Rb2HgO2 (I4/mmm): calculated and measured properties

Volume
- calculated, PET-OMat-S (machine-learned potential): 26.02 Å³/atom
- calculated, MACE-MPA-0 (machine-learned potential): 25.7 Å³/atom
- calculated, LDA: 22.69 Å³/atom
- calculated, PBE: 25.83 Å³/atom
- calculated, PBEsol: 24.09 Å³/atom
- calculated, r2SCAN+D4: 24.07 Å³/atom
- calculated, PET-OMAD-S (machine-learned potential): 23.94 Å³/atom
- calculated, PET-OMat-S+D3(BJ) (machine-learned potential): 24.75 Å³/atom
- calculated, HSE06: 24.96 Å³/atom
- calculated, r2SCAN: 24.36 Å³/atom
- calculated, r2SCAN+rVV10: 23.63 Å³/atom
- lab: 24.20 Å³/atom (diffraction)
- lab: 24.39 Å³/atom (diffraction)

Lattice constant a
- calculated, PBEsol: 4.118 Å
- calculated, HSE06: 4.181 Å
- calculated, r2SCAN: 4.135 Å
- lab: 4.13 Å (diffraction)

Lattice constant c
- calculated, HSE06: 14.29 Å
- calculated, r2SCAN: 14.25 Å
- calculated, PBEsol: 14.2 Å
- lab: 14.239 Å (diffraction)
- lab: 14.19 Å (powder, diffraction)